Computed values

BiS2Te in C2 | GW (G0W0@PBEsol) | calculated E_g: 0.89 eV
AlBIn2N3P in Amm2 | HSE06 | calculated E_g: 1.08 eV
C54 Ge2Ti, under uniaxial strain of -1% in the [001] direction | WC | calculated E_g: 0.00 eV [lab value: unstrained Ge2Ti (Fddd): band gap 0 eV (metallic, no gap)]
elpasolite Cl6Cs2LiY in Fm-3m | PBEsol | calculated E_g: 4.85 eV [lab value: band gap 7.5 eV (estimate from optical spectroscopy)]